{"compound": "Li4AsH", "space_group": "I41/a", "method": "HSE06@PBE", "calculated minimum direct band gap [eV]": 2.051}
{"compound": "rock salt cesium iodide", "system": "-1.5% biaxial strain in the (001) plane", "lab value": "unstrained CsI (Pm-3m): band gap 6.2 eV", "method": "HSE06@PBE", "calculated minimum direct band gap [eV]": 4.980}
{"compound": "Na3As", "space_group": "Fm-3m", "system": "-1.5% uniaxial strain along [110]", "method": "r²SCAN", "calculated minimum direct band gap [eV]": 0.856}
{"compound": "MgS", "space_group": "P63mc", "method": "WC", "calculated minimum direct band gap [eV]": 3.307}